Calculated properties

Al6PAs2Sb3 (space group P3m1), +1.5% biaxial strain in the (0001) plane by SCAN+rVV10 → energy relative to the unstrained structure 5.075 meV per atom, average in-plane stress (tensile positive) 2.116 GPa
SrPt2ZnCd (space group I-4m2) by LDA → volume per atom 20.1 Å³/atom
ZrTa3Ga2 (space group Fmm2) by r²SCAN → volume per atom 17.5 Å³/atom
Ba4N2FBr (space group R-3m) by PET-MAD-S 1.6 (machine-learned potential) → incompressibility 44 GPa
Sn3S5Te (space group P31m) by HSE06+D3(BJ) → theoretical direct gap Eg,dir 1.902 eV
iodine monochloride (space group Cmcm) by PET-OMat-S+D3(BJ) (machine-learned potential) (remark: doubtful: it relaxed to a cell whose proportions differ from the given one's by over 8%) → frequency of the lowest Γ-point optical mode (negative values denote imaginary frequencies) 47.85 1/cm
SrZn3Ag2 (space group P6/mmm) by HSE → N(E) within ~0.2 eV of EF 0.400 states/eV per atom
delafossite ScCuO2 (space group R-3m), -2.4% uniaxial strain along [1-100] by GGA-PBEsol → volume per atom 12.4 Å³/atom [measured: unstrained ScCuO2 (R-3m): volume = 12.75 Å³/atom (diffraction)]